Computed values

Q: What does TASK give for Hg8SeTe7 [#115] (in the Cd8SeTe7 lattice)?
A: The computed VBM–CBM gap is 0.0 eV.

Q: What does DFT (PBEsol) give for Y2Mg [#123]?
A: The e-ph resistivity at 300 K (I ∥ ab) is 84.67 uOhm cm, the ρ_ph(300 K) along c is 111.5 uOhm cm, the e-ph coupling constant is 0.608 and the electron mean free path at 300 K is 2.035 nm.

Q: What does DFT (PBEsol) give for PdGa5Nb2 [#21]?
A: The bulk elastic modulus is 148 GPa.

Q: What does HSE06 hybrid DFT give for WV4Nb [#216]?
A: The formation energy per atom is -0.1 eV/atom.

Q: What does PET-OMat-S (machine-learned potential) give for CrNi [P4/mmm]?
A: The formation energy per atom is 0.0 eV/atom.

Q: What does r2SCAN meta-GGA give for SnGe3Si6 [R3m] (remark: doubtful: the gap is so narrow that the bands may be inverted)?
A: The m_e* is 0.28 m_0.

Q: What does WC give for Ca2AsF [#59]?
A: The mean atomic volume is 22 Å³/atom.

Q: What does r2SCAN-L give for Al8LaZn3 [#156] (remark: doubtful: it includes the strain energy of another functional's geometry)?
A: The formation energy per atom is 0.0 eV/atom.

Q: What does r2SCAN meta-GGA give for InMg7 [#187]?
A: The mean density of states in a window of roughly ±0.2 eV centred on E_F is 0.391 states/eV per atom.

Experimentally, V2PbO6 (Pnma) has a band gap of 2.6 eV.
Task: estimate the DFT (PBEsol) result for V2PbO6 [#21].
Answer: computed VBM–CBM gap 2.2 eV

Task: estimate the HSE06 hybrid DFT result for Be2SiGeP3Sb [#1].
Answer: mean atomic volume 19 Å³/atom

Q: What does DFT (PBEsol) give for η-Sn4Au [#68]?
A: The frequency of the lowest Γ-point optical mode (negative values denote imaginary frequencies) is 31.19 cm-1.

Q: What does DFT (PBEsol) give for SnZnRh [#216]?
A: The elastic Debye temperature θ_D is 216.4 K.

Task: estimate the SevenNet-l3i5 (machine-learned potential) result for ZnPtHfMg [#216].
Answer: frequency of the lowest Γ-point optical mode (negative values denote imaginary frequencies) 49.72 cm-1

Q: What does TM give for GaSiP [#160] (remark: doubtful: it includes the strain energy of another functional's geometry)?
A: The formation energy per atom is -0.2 eV/atom.

In the lab, RbI (rocksalt, Fm-3m) shows a band gap of 6.1 eV.
Q: What does mTASK give for CsCl-type RbI [Pm-3m]?
A: The computed VBM–CBM gap is 7.5 eV.

Task: estimate the HSE06 hybrid DFT result for In2Ti3Hf3 [#21] (remark: doubtful: the average over energy may be far from the value at the Fermi level itself, and can even change the other way).
Answer: mean density of states in a window of roughly ±0.4 eV centred on E_F 0.634 states/eV per atom

Q: What does DFT (PBEsol) give for La2SbTe [#160]?
A: The elastic stiffness coefficient c13 is 46.04 GPa, the elastic stiffness coefficient c33 is 101.5 GPa, the elastic stiffness coefficient c44 is 43.06 GPa, the direction-averaged Drude plasma frequency is 2.670 eV, the basal-plane Drude plasma energy ħω_p is 2.924 eV and the Drude plasma frequency for light polarized along c is 2.072 eV.

Task: estimate the DFT (PBEsol) result for WN2 [#187] (+1.2% isotropic strain within the (10-10) plane).
Answer: elastic strain energy 7.395 meV per atom and average in-plane stress (tensile positive) 10.30 GPa

Task: estimate the WC result for CdHgBeSe3 [#44].
Answer: m_e* 0.05 m_0

Task: estimate the r2SCAN+D3(BJ) result for Mg3O2Se [Immm] (remark: without LO-TO splitting).
Answer: highest-frequency Γ mode without LO–TO splitting 445 cm-1

Q: What does r2SCAN meta-GGA give for CaMgLaWO6 [Cm]?
A: The average distance from the La site to its 6 nearest neighbors is 2.417 Å.

Task: estimate the HSE06+D3(BJ) result for Au2BrI [#113] (under 0.5 GPa pressure).
Answer: frequency of the lowest Γ-point optical mode (negative values denote imaginary frequencies) 24.70 cm-1

Task: estimate the TM result for MoNbTiP3 [#146].
Answer: mean density of states in a window of roughly ±0.2 eV centred on E_F 0.186 states/eV per atom